DFT results

We ran LDA on Fe3Mn [P-6m2, hexagonal] and found that its volume is 9.7 Å³ per atom.
We ran EAM (force field) on FeAl [Pm-3m] (-2% uniaxial strain along [001]) and found that its energy relative to the unstrained cell is 1.103 meV/atom and its uniaxial stress, positive in tension is -1.419 GPa.
We ran PET-OMat-S (machine-learned potential) on Ge8PdY4 [Pmm2, orthorhombic] (at 5 GPa) and found that its volume is 19.8 Å³ per atom.
We ran r2SCAN on Ta2Nb3C2N3 [Amm2] and found that its longest distance from N to its first shell of neighbours is 2.291 Å.
We ran PBE on CGa4 [P-43m, cubic] and found that its volume is 16.8 Å³ per atom.
As measured, WMoS2Se2 (alloy, P63/mmc) has an optical gap of 1.74 eV (nanostructure, UV-Vis absorbance). When WMoS2Se2 [Pm] (+3% biaxial strain in the (001) plane, other dimensions held) is calculated with GFN1-xTB (tight binding), the computed smallest direct gap is 1.238 eV.
When CdSeTeZn [Pmm2, orthorhombic] (-2% uniaxial strain along [010]) is calculated with GLLB-SC, the hole mass (harmonic mean over directions) is 0.230 m_e.
When hafnium phosphide (HfP) [P63/mmc, hexagonal] is calculated with LDA, the density of states within about 0.2 eV of the Fermi level is 0.552 states/eV per atom and the mean Fermi velocity is 4.351 10⁵ m/s.
When antiperovskite Ca3OPb is calculated with vdW-DF-cx, the bulk modulus is 58 GPa.
When Ir3O8Ru [R-3, rhombohedral] (-2.4% biaxial strain in the (0001) plane, other dimensions held) is calculated with SCAN (remark: doubtful), the density of states within about 0.4 eV of the Fermi level is 0.560 states/eV per atom.
We ran PBEsol on ZrMoO6 [Pmm2] (-2% biaxial strain in the (100) plane) and found that its volume is 14.9 Å³ per atom.
We ran PBEsol on O6Pb2SnTi [P4mm, tetragonal] and found that its volume is 13.2 Å³ per atom.
In experiments on unstrained Sc2O3 (Ia-3), the highest zone-centre phonon is 669 cm⁻¹ (powder, Raman). We ran PET-OMat-S (machine-learned potential) on scandia (Sc2O3) [R-3c, rhombohedral] (-2% uniaxial strain along [1-100]) (remark: without LO-TO splitting) and found that its top optical phonon is 631 cm⁻¹.
When TiW3 [P2/m, monoclinic] (-1.5% uniaxial strain along [001]) is calculated with LDA, the lattice constant a is 2.742 Å, the lattice constant b is 4.416 Å, the lattice constant c is 5.076 Å, the density is 16.45 g/cm³, the mean distance to the nearest neighbour is 2.649 Å and the shortest distance from Ti to its first shell of neighbours is 2.662 Å.
We ran PBEsol on TiBiFe2O6 [R3] (+1% biaxial strain in the (0001) plane) and found that its net moment is 0.01 μB per atom.
We ran SevenNet-l3i5 (machine-learned potential) on Ba2O6SnTa [P4/mmm, tetragonal] and found that its volume is 14.7 Å³ per atom.